First-principles data

When CdO (Fm-3m) is measured, the volume is 12.94 Å³/atom (diffraction). CdO (P63mc) was studied in LDA, where its mean atomic volume equals 16 Å^3/atom.